InSnBSe5 (P-1) by r²SCAN+rVV10 → E$_f$ -0.30 eV atom⁻¹
TiSbTe4 (P21/m) by r²SCAN+rVV10 → E$_f$ -0.42 eV atom⁻¹
Mn$_6$Ru$_2$C (No. 139) by r2SCAN → E$_f$ -0.17 eV atom⁻¹
CaZnUO5 (Pmmn) by r2SCAN → E$_f$ -2.91 eV atom⁻¹
CoSn (No. 166) by r2SCAN → E$_f$ 0.18 eV atom⁻¹ [lab value: CoSn (P6/mmm): formation enthalpy -7 kcal/mol (298 K)]
Ag3InGeO5 (P-1) by r²SCAN+rVV10 → E$_f$ -1.11 eV atom⁻¹
Zn2In2S5 (P21/c), no spin by r²SCAN+rVV10 → E$_f$ -0.86 eV atom⁻¹
In$_3$F$_5$ (No. 6) by r²SCAN+rVV10 → E$_f$ -2.36 eV atom⁻¹
ZrSi$_3$ (No. 123) by r2SCAN → E$_f$ -0.16 eV atom⁻¹
SnMoO$_4$ (No. 31) by r²SCAN+U → E$_f$ -2.00 eV atom⁻¹
MgScSbO$_5$ (No. 2) by r²SCAN+rVV10 → E$_f$ -2.70 eV atom⁻¹
Cu$_3$NbO$_4$ (No. 2) by r2SCAN → E$_f$ -1.52 eV atom⁻¹
tetragonal CsN$_3$ by r²SCAN+rVV10 → E$_f$ -0.25 eV atom⁻¹ [lab value: formation enthalpy -0.05095 eV/atom (298.15 K, National Bureau of Standards evaluation of thermochemical measurements)]
Ba$_6$In$_4$NOClF$_{24}$ (No. 6) by r2SCAN → E$_f$ -3.24 eV atom⁻¹
ScZrFe$_3$Ru (No. 160) by PBEsol → E$_f$ -0.32 eV atom⁻¹
Cs$_6$MgGe$_8$ (No. 58) by HSE06 → E$_f$ -0.20 eV atom⁻¹
SrNbWTe5 (Pm) by r2SCAN → E$_f$ -0.68 eV atom⁻¹
Pt3Zn5Sn2 (P63/mmc) by r2SCAN → E$_f$ -0.46 eV atom⁻¹
Ga$_2$GeTe$_4$ (No. 227) by r²SCAN+rVV10 → E$_f$ -0.07 eV atom⁻¹
TlCu$_2$Se$_2$ (No. 164) by r²SCAN+rVV10 → E$_f$ -0.28 eV atom⁻¹ [lab value: TlCu2Se2 (phase not stated): formation enthalpy -118.61 kJ/mol, or -0.24586 eV/atom (298 K, EMF)]
CoTiW$_2$S$_6$ (No. 63) by r²SCAN+rVV10 → E$_f$ -0.98 eV atom⁻¹
SrCu$_3$O$_3$ (No. 119) by r2SCAN → E$_f$ -1.22 eV atom⁻¹
NbGe2 (P6222) by r2SCAN → E$_f$ -0.33 eV atom⁻¹ [lab value: formation enthalpy -87.1 kJ/mol, or -0.301 eV/atom (hexagonal, 298 K, derived from disproportionation temperature and thermodynamic data)]
Ba$_3$Ni$_3$As$_4$ (No. 15) by r2SCAN → E$_f$ -0.89 eV atom⁻¹
Bi$_2$O$_3$ (No. 8) by r2SCAN → E$_f$ -1.24 eV atom⁻¹ [lab value: Bi2O3 (P21/c): formation enthalpy -573.9 kJ/mol]
MgBeSe$_2$ (No. 122) by r²SCANh → E$_f$ -1.20 eV atom⁻¹
MnNbP$_2$O$_6$ (No. 1) by r²SCAN+U+rVV10 → E$_f$ -2.30 eV atom⁻¹
Fe$_2$Pd$_3$Al$_6$ (No. 164) by r2SCAN → E$_f$ -0.57 eV atom⁻¹
In2MoO3 (P3) by r2SCAN → E$_f$ -1.53 eV atom⁻¹
Au$_7$Sn$_2$C (No. 2) by r2SCAN → E$_f$ -0.01 eV atom⁻¹
CuCoO2 (Pca21) by r²SCAN+U → E$_f$ -0.82 eV atom⁻¹
SrNbWO6 (Pnma) by r2SCAN → E$_f$ -2.84 eV atom⁻¹